First-principles data

Formula  Symmetry  System  Method  Remark  Result  expt.
2H-CoBaO$_3$  -  biaxially strained by -1% in the (0001) plane  PET-OMat-S (machine-learned potential)  -  volume 13.4 Å³/atom  unstrained CoBaO3 (P-6m2): volume 13.11 Å³/atom (diffraction)
Rb$_4$GaTaF$_{12}$ (rubidium gallium tantalum fluoride)  #164  -  PBEsol  -  static dielectric constant 7.0  -
AgAsO$_2$  #99  under an applied pressure of 1.5 GPa  r2SCAN  doubtful  density of states within about 0.2 eV of the Fermi level 0.036 states/eV per atom  -
cubic NiO  -  under an applied pressure of 20 GPa  rigid-ion Morse (force field)  without LO-TO splitting  highest zone-center phonon frequency 453 cm-1  NiO (Fm-3m): highest zone-centre phonon 399 cm⁻¹ (at room temperature, by infrared reflectivity, on a single crystal)